Calculated properties

| crystal | symmetry | functional | result | experimental value |
|---|---|---|---|---|
| tetragonal RhCuZn2 | P4/mmm | LDA | volume 12.3 Å³/atom | - |
| orthorhombic PdBi | Cmcm | r²SCAN | volume 21.5 Å³/atom | PdBi (P63/mmc): volume = 22.04 Å³/atom (diffraction) |
| hexagonal CsYZr3N5 | P63mc | r2SCAN+rVV10 | density 6.46 g/cm³; energy above competing phases 36 meV/atom; cohesive energy 6.42 eV/atom; states at Fermi level 0.13 per eV per atom | - |
| Cu grown on −2%-strained Pd(100) at 380 K and a deposition rate of 0.5 ML/s | - | PBE | descent barrier 0.487 eV | - |
| TiN/1.2 nm HfO2/0.5 nm SiO2 gate stack with 3 C in the O layer and 4 Ta in the contact atomic layer | - | LDA | threshold voltage 0.405 V; channel charge 6.03 10¹²/cm²; effective work function 4.59 eV; work of separation 8.85 J/m² | - |
| Ge:Ga ([Ga] = 10^19.8 cm⁻³) grown at 900 °C | - | HSE (25% exact exchange in Si, 33% in Ge) defect energies with mass action | log10 of the holes per cm³ 19.80; log10 of the solubility per cm³ 20.72; supersaturation -0.619 eV | - |
| monoclinic Hg2PCl2 | C2/m | r²SCAN | electronic permittivity 6.33 | - |
| Y3Si5 on Si, La first, 3/3 Sn in plane 1, doped to 3 × 10²⁰ cm⁻³ | - | PBEsol interface lineup with HSE06 bulk band edges including spin-orbit coupling | electron barrier 0.406 eV | - |
| orthorhombic Pb2Ti7SnO20 | Cmm2 | r2SCAN+rVV10 | density 5.89 g/cm³; energy above competing phases 34 meV/atom; cohesive energy 6.10 eV/atom | - |
| rhombohedral ScGaAl2O6 | R-3 | r²SCAN | volume 9.5 Å³/atom | - |
| orthorhombic K2BaTe2 | Pnma | r2SCAN+rVV10 | net moment 0.00 μB/atom | - |
| Al24Ga12N36:Mg | - | HSE06 multiphonon capture (equal parabolas, linear coupling) plus radiative capture | log10 of the hole capture coefficient -3.96 cm³/s | - |